compound, space group, case, functional, remark, result, experiment
rhombohedral CoMnO3, "R-3, No. 148", -, "PBEsol+DMFT at 600 K with no U on the anions, paramagnetic, at long wavelengths", -, static electronic refractive index (DFT+DMFT) 2.67, -
orthorhombic Mg2HgTe3, "Imm2, No. 44", temperature: 300, r2SCAN+rVV10, -, "largest principal value of the r2SCAN BTE lattice thermal conductivity tensor at 300 K 2.10 W/(m K); average lattice thermal conductivity κL at 300 K without isotope scattering (Boltzmann transport equation, r2SCAN) 1.67 W/(m K); four-phonon scattering fraction for heat-carrying modes at 300 K from the Boltzmann transport equation with r2SCAN 28.5 %; MFP below which phonons contribute 50% of κ_lat at 300 K (r²SCAN, BTE) 68.8 nm; r2SCAN phonon thermal conductivity in the a direction at 300 K from Boltzmann transport theory 2.10 W/(m K); lattice thermal conductivity along the b axis at 300 K (BTE, r2SCAN) 1.38 W/(m K)", -
trigonal Pb2Tm6MnS14, "P3, No. 143", -, r²SCAN, -, "MFP below which phonons contribute 50% of κ_lat at 300 K (r²SCAN, BTE) 14.1 nm; four-phonon scattering fraction for heat-carrying modes at 300 K from the Boltzmann transport equation with r2SCAN 13.3 %", -
rhombohedral LiOsF6, "R-3, No. 148", -, r²SCAN, -, density 5.16 g/cc; energy above the lowest-energy combination of other phases -122 meV atom⁻¹; cohesive energy per atom 4.24 eV atom⁻¹, -
Sc2O2S, P-3m1, -, HSE, -, HSE06 lattice thermal conductivity along the most conductive direction at 300 K 15.99 W/(m K), -
tetragonal Sr2Zn7Al, "P-4m2, No. 115", -, r²SCAN, -, shear modulus μ 28 GPa; Young modulus 71 GPa, -
tetragonal RbTl2Sn2, "I4/mmm, No. 139", -, r2SCAN+rVV10, -, K0 32 GPa, -
orthorhombic HoCrO3, "Pnma, No. 62", -, r²SCAN, -, heat of formation -3.3 eV atom⁻¹, -
(10-1) monoclinic Pb2P2S6 surface, "P2_1/c, No. 14", -, r2SCAN+rVV10, -, surface formation energy 0.4 J m-2, -
(101) orthorhombic MgRh2P surface, "Pnma, No. 62", -, r²SCAN, -, electron work function 3.9 eV, -
Zr3Te2, I4/mmm, -, r2SCAN+rVV10, -, shear modulus μ 38 GPa; Young modulus 92 GPa, -
tetragonal Mg4In5Al, "P4/m, No. 83", -, r²SCAN, -, K0 48 GPa, -
tetragonal Sm2CdSb4, "P-4m2, No. 115", -, r²SCAN, -, mean atomic volume 29 Å3/atom, -
Ho2MgTiO6, P21/c, "temperature: 300, mass of: Ho, mass: 24.3", "Boltzmann equation in r2SCAN, with Ho's mass set to 24.3", -, "wave-like tunneling fraction of the lattice thermal conductivity at 300 K from the Boltzmann transport equation in r2SCAN with the mass of one element altered 13.78 %; Γ_4ph/Γ_total of heat-carrying phonons at 300 K (r2SCAN, BTE, mass of one element changed) 9.0 %; Λ50 at 300 K (phonon BTE, r2SCAN, mass of one element changed) 29.2 nm; κL along a at 300 K (BTE, r2SCAN, one element's mass modified) 7.03 W/(m K); b-axis lattice thermal conductivity at 300 K (BTE, r2SCAN) with the atomic mass of one element changed 6.85 W/(m K); c-axis lattice thermal conductivity at 300 K from the Boltzmann transport equation in r2SCAN with the atomic mass of one element altered 6.81 W/(m K)", -
CdGaSbS, Pmn21, (110) surface, r²SCAN, -, surface formation energy 0.4 J m-2, -
orthorhombic Cu3Sn, "Cmcm, No. 63", -, r²SCAN, -, mean atomic volume 14 Å3/atom, "volume = 14.28 Å³/atom (293 K, diffraction)"
Pd4Au3Ga, I4/mmm, -, r2SCAN+rVV10, -, K0 179 GPa, -
tetragonal PrGeSi, "I4_1md, No. 109", -, r²SCAN, -, K0 75 GPa, -
Zr9Re4P, P63/mmc, -, r²SCAN, -, ⟨ε2^inter⟩ (λ = 800–2500 nm) 41.3; spectrally averaged (700–1350 nm) volume-normalised absorption of a small nanosphere in water 4.5 μm² per μm³; spectrally averaged (400–700 nm) volume-normalised absorption of a small nanosphere in water 11.2 μm² per μm³, -
orthorhombic Mg2TeO5, "Cmcm, No. 63", element: O, harmonic phonons in HSE06 (as a correction to r2SCAN's), -, "lowest zone-center optical phonon frequency (HSE06, imaginary shown as negative) 96 cm^-1; ω_max(Γ) (HSE06, no LO-TO splitting) 866 cm^-1; phonon ω_min over cell-doubling q (HSE06, < 0 if imaginary) 59 cm^-1; HSE06 imaginary soft-mode frequency (most negative value, 0 if none) 0 cm^-1; highest HSE06 phonon frequency 875 cm^-1; HSE06 mean phonon frequency ⟨ω⟩ 407 cm^-1", -
trigonal Y2Hf3N4, "P-3m1, No. 164", -, r²SCAN, -, mean atomic volume 14 Å3/atom, -
chalcopyrite CuGaTe2, I-42d, -, r²SCAN, -, heat of formation -0.3 eV atom⁻¹, formation enthalpy = -168.2 kJ/mol
orthorhombic BaCaMgP2, "Cmc2_1, No. 36", -, HSE, -, computed direct band gap 2.06 eV; computed SOC-corrected band gap 1.82 eV; density 3.37 g/cc; energy above the lowest-energy combination of other phases 79 meV atom⁻¹, -
La6MnSn2S14, P3, -, r²SCAN, without scattering by spins, "r2SCAN phonon thermal conductivity in the a direction at 300 K from Boltzmann transport theory 1.28 W/(m K); lattice thermal conductivity along the b axis at 300 K (BTE, r2SCAN) 1.28 W/(m K); lattice contribution to the c-axis thermal conductivity at 300 K from Boltzmann transport theory at the r2SCAN level 1.47 W/(m K); average lattice thermal conductivity κL at 300 K without isotope scattering (Boltzmann transport equation, r2SCAN) 1.35 W/(m K); largest principal value of the r2SCAN BTE lattice thermal conductivity tensor at 300 K 1.47 W/(m K)", -
triclinic K2SnSe3, "P-1, No. 2", -, phonons at Γ and the response to a field (r2SCAN+rVV10), -, low-frequency dielectric constant used as input to AMSET 7.6; effective polar-optical-phonon (POP) energy 19 meV, -
(0001) hexagonal Ti5Sn3O surface, "P6_3/mcm, No. 193", -, r²SCAN, -, electron work function 3.4 eV, -
trigonal MnPtSO6, "P-31c, No. 163", -, r2SCAN+U, -, net magnetic moment μ 0.0 μ_B/atom, -
orthorhombic Ta2NbMoTe8, "Imm2, No. 44", -, vdW-DF3-opt2, -, net magnetic moment μ 0.0 μ_B/atom, -
(10-10) Ti2AlC MAX phase surface, -, -, GGA-PBEsol, -, electron work function 4.1 eV, -
rhombohedral Ba3Er4O9, "R32, No. 155", -, r2SCANh, 4f levels left out, computed band gap 4.6 eV, -
orthorhombic Ba2YInTe5, "Cmc2_1, No. 36", "gap: HSE06, wavelength: 750, thickness: 500", "r2SCAN with independent particles and HSE06's gap, where absorption reaches 1 per μm", -, photon energy at α = 1 × 10⁴ cm⁻¹ 1.55 eV, -
monoclinic Sr2Cu2ZrS5, "C2/m, No. 12", -, HSE, -, computed direct band gap 1.10 eV; computed SOC-corrected band gap 0.86 eV, -